Calculated properties

When tetragonal SnGe2N4 (I-42d, #122) is calculated with GGA-PBEsol, the average volume per atom is 12.4 Å³/atom.

We ran PET-OMat-S (machine-learned potential) on Cu3Au-type Pt3Zn and found that its average volume per atom is 15.1 Å³/atom. Experimentally, it has a volume of 14.75 Å³/atom (diffraction).

We ran MACE-MPA-0 (machine-learned potential) on C49 hafnium disilicide and found that its average volume per atom is 16.1 Å³/atom. As measured, it has a volume of 16.23 Å³/atom (diffraction).

We ran optB88-vdW on cubic aluminum nitride (AlN) (F-43m, #216) and found that its average volume per atom is 10.8 Å³/atom. Experimentally, AlN (P63mc) has a volume of 10.43 Å³/atom (diffraction).

When orthorhombic NiFe5 (Cmmm, #65) is calculated with EAM (force field), the average volume per atom is 11.7 Å³/atom.

When tetragonal Ti2ZrHfO8 (P422, #89) is calculated with r2SCAN meta-GGA, the average volume per atom is 10.4 Å³/atom.

When rhombohedral antimony telluride (Sb2Te3) (R-3m, #166) is calculated with MACE-MPA-0+D3(BJ) (machine-learned potential), the average volume per atom is 31.5 Å³/atom. Experiment gives it a volume of 31.97 Å³/atom (302 K, diffraction).

When CsGeI3 (R3m) is calculated with r2SCAN meta-GGA, the average volume per atom is 44.6 Å³/atom. In the lab, it shows a volume of 42.79 Å³/atom (293 K, diffraction).

When SiC (P63/mmc) is calculated with non-SCC DFTB (tight binding), the average volume per atom is 11.5 Å³/atom. In the lab, SiC (R3m) shows a volume of 10.34 Å³/atom (diffraction).

When rhombohedral In2GaScO6 (R3, #146) is calculated with r2SCAN meta-GGA, the average volume per atom is 11.7 Å³/atom.

We ran MACE-MPA-0 (machine-learned potential) on orthorhombic ZrHfSiN4 (I212121, #24) and found that its average volume per atom is 12.6 Å³/atom.

When InGaAsP (I212121) is calculated with PET-OMAD-S (machine-learned potential), the average volume per atom is 24.0 Å³/atom.